Simulation summary

Pt (Fm-3m), +3% uniaxial strain along [001]
functional: DFT-LDA
calculated band gap: 0.0 eV
observed: unstrained Pt (Fm-3m): band gap 0 eV (a metal, no gap)

Al<sub>2</sub>HfN<sub>2</sub> (#166)
functional: HSE06+D3(BJ)
calculated band gap: 0.0 eV

NaLi<sub>2</sub>AgI<sub>4</sub> (#121), -4.5% axial strain along [110] at fixed cross-section
functional: TPSSh
calculated band gap: 4.1 eV

VTaP2 (Imm2)
functional: HSE06 hybrid DFT
calculated band gap: 0.0 eV

LaNiAl<sub>4</sub>Ge<sub>2</sub> (#166), (0001) plane strained biaxially by +2%, remaining dimensions unchanged
functional: HSE06 hybrid DFT
calculated band gap: 0.0 eV

Ga4Se3S5 (P1)
functional: HSE06 hybrid DFT
calculated band gap: 1.9 eV

MnGaSn (#107)
functional: WC
remark: not the ground state
calculated band gap: 0.0 eV

MgIn2GeN4 (I-42m), -1.5% biaxial strain in the (100) plane, other dimensions held
functional: RS-DDH
calculated band gap: 2.2 eV

Nb2TaMo3 (P4mm)
functional: HSE06 hybrid DFT
calculated band gap: 0.0 eV

Zn2GeSiP4 (I-42m)
functional: r2SCAN meta-GGA
calculated band gap: 0.7 eV

ordered GeS<sub>0.5</sub>Te<sub>0.5</sub> (#160)
functional: OFR2
calculated band gap: 0.6 eV

Zr<sub>3</sub>VRu<sub>4</sub> (#229)
functional: PBEsol+DMFT
calculated band gap: 0.0 eV

ZrTi<sub>2</sub>Pt<sub>3</sub>Si<sub>3</sub> (#156), (0001)-plane biaxial strain: +2%
functional: HSE06 hybrid DFT
calculated band gap: 1.6 eV

BeAg2GeSe4 (I-42m, #121)
functional: r2SCAN+rVV10
calculated band gap: 0.3 eV

CsLi<sub>2</sub>Sb (#166)
functional: HSE12
calculated band gap: 1.3 eV

rhombohedral aluminum carbide, ε_[11-20] = +1%, uniaxial
functional: RS-DDH
calculated band gap: 2.1 eV
observed: unstrained Al4C3 (R-3m): band gap 2.3 eV (single crystal, optical absorption)